Simulation summary

When hexagonal FeGe (uniaxially strained by -1.2% along [11̄00]) is calculated with DFT (PBEsol), the magnetization M is 0.6 μ_B/atom. Experiment gives unstrained FeGe (cubic B20, P213) a saturation moment per atom of 0.5 μB. When Pd3FeAg2 [P4/mmm] is calculated with MS-B86bl, the magnetization M is 0.6 μ_B/atom. When L12 Ni₃Al is calculated with OFR2, the magnetization M is 0.2 μ_B/atom. In experiments on Ni3Al (Pm-3m), the saturation moment per atom is 0.0563 μB (magnetization measurement). We ran PBEsol+SOC on tetragonal Re₂CoZn [P4mm] and found that its magnetization M is 0.2 μ_B/atom. We ran BLYP on Ni7Al [I4/mmm] and found that its magnetization M is 0.3 μ_B/atom. We ran DFT (PBEsol) on trigonal CrGa₂Se₄ [P3̄m1] and found that its magnetization M is 0.5 μ_B/atom. When hexagonal Mn3Sn [P63/mmc] is calculated with PBEsol+SOC, the magnetization M is 2.4 μ_B/atom. We ran optB88-vdW on MnNi5 [P2/m] and found that its magnetization M is 1.0 μ_B/atom. We ran rSCAN on cubic NiPtAl₂ [Fm3̄m] (constrained to the NiCuAl₂ lattice) and found that its magnetization M is 0.0 μ_B/atom. When cubic VAu₃ [Pm3̄m] is calculated with optB88-vdW, the magnetization M is 0.9 μ_B/atom. We ran PBEsol+U on tetragonal Fr₂MoOI₅ [I4mm] (uniaxially strained by -3% along [110]) (remark: not the ground state) and found that its magnetization M is 0.1 μ_B/atom. When corundum V₂O₃ [R3̄c] ((101̄0) in-plane biaxial strain of -3%) is calculated with PBEsol+SOC, the magnetization M is 0.4 μ_B/atom. We ran DFT (LDA) on Fe5Ga [Cmmm] and found that its magnetization M is 1.6 μ_B/atom. When triclinic MoN₂F₄ [P1̄] (uniaxially strained by -0.8% along [100]) is calculated with rVV10, the magnetization M is 0.3 μ_B/atom. When rhombohedral BiFeB₂O₆ [R3̄] is calculated with r²SCAN+rVV10 (remark: not the ground state), the magnetization M is 0.5 μ_B/atom. When trigonal VWSe₂Te₂ [P3m1] is calculated with r²SCAN+rVV10, the magnetization M is 0.2 μ_B/atom.